Q: What does HSE06+D3 give for D022 NbAl3?
A: The energy of formation is -0.54 eV per atom.

Task: estimate the r2SCAN0 result for strontium hexaferrite (SrFe12O19).
Answer: energy of formation -2.14 eV per atom

Task: estimate the rev-vdW-DF2 result for chalcostibite CuSbS2.
Answer: energy of formation -0.30 eV per atom
Experiment gives it a formation enthalpy of -127 kJ/mol (at 298 K, by electromotive force measurements).

Task: estimate the RPBE result for L12 ScPt3 (Pm-3m).
Answer: energy of formation -1.02 eV per atom
Measurements on ScPt3 (Pm-3m) find a formation enthalpy of -380 kJ/mol.

Task: estimate the HSE06 result for CeRhIn5 (P4/mmm).
Answer: energy of formation -0.63 eV per atom

Q: What does revPBE give for Fe2(SeO3)3 (P63/m)?
A: The energy of formation is -0.80 eV per atom.
As measured, Fe2(SeO3)3 (phase not stated) has a formation enthalpy of -1706.2 kJ/mol (298 K).

Q: What does r2SCANh give for almandine garnet Fe3Al2Si3O12?
A: The energy of formation is -2.67 eV per atom.
Measurements on it find a formation enthalpy of -5263.6 kJ/mol (almandine, 298.15 K).

Task: estimate the PBEsol result for chalcopyrite CuGaTe2.
Answer: energy of formation -0.23 eV per atom
In the lab, it shows a formation enthalpy of -168.2 kJ/mol.

Task: estimate the LAK result for pyrite-type NiSe2.
Answer: energy of formation -0.35 eV per atom
Experimentally, NiSe2 (Pa-3) has a formation enthalpy of -26 kcal/mol (298 K).

Q: What does HSEsol give for lillianite Pb3Bi2S6?
A: The energy of formation is -0.47 eV per atom.

Q: What does LAK give for RbOs2O6 (Fd-3m)?
A: The energy of formation is -1.45 eV per atom.

Q: What does optB88-vdW give for KAsSe2 (Cc)?
A: The energy of formation is -0.65 eV per atom.

Task: estimate the HSEsol result for spinel CdIn2O4 (Fd-3m).
Answer: energy of formation -1.56 eV per atom

Q: What does revTPSS give for orthorhombic YFeO3 (Pnma)?
A: The energy of formation is -2.49 eV per atom.

Q: What does r2SCAN+D3 give for NaSb (P2_1/c)?
A: The energy of formation is -0.46 eV per atom.
Measurements on it find a formation enthalpy of -62.75 kJ/mol, or -0.3252 eV/atom (298.15 K, National Bureau of Standards selected value).

Task: estimate the LAK result for YB6 (Pm-3m).
Answer: energy of formation -0.43 eV per atom

Task: estimate the vdW-DF3-opt2 result for Sn2P2S6 (Pc).
Answer: energy of formation -0.41 eV per atom

Q: What does PBE give for Nb4AlC3 (P6_3/mmc)?
A: The energy of formation is -0.58 eV per atom.

Q: What does vdW-DF-cx give for Rb3Ti3O(PO4)3(P2O7) (Pca2_1)?
A: The energy of formation is -2.62 eV per atom.

Q: What does r2SCAN0 give for klockmannite CuSe (P63/mmc)?
A: The energy of formation is -0.25 eV per atom.
In experiments on it, the formation enthalpy is -39.6 kJ/mol, or -0.205 eV per atom (at 298 K, by calorimetry).

Q: What does r2SCAN give for TaCl3 (C2/m)?
A: The energy of formation is -1.44 eV per atom.
Experiment gives TaCl3 (phase not stated) a formation enthalpy of -540 kJ/mol (nonstoichiometric phase).

Q: What does r2SCAN+D3 give for Hf3Ge2 (P4/mbm)?
A: The energy of formation is -0.80 eV per atom.

Q: What does PBE+D3 give for NiNb2O6 (Pbcn) (remark: D3 may have made this false)?
A: The energy of formation is -2.23 eV per atom.

Task: estimate the r2SCAN+D4 result for Li3Al2 (R-3m).
Answer: energy of formation -0.18 eV per atom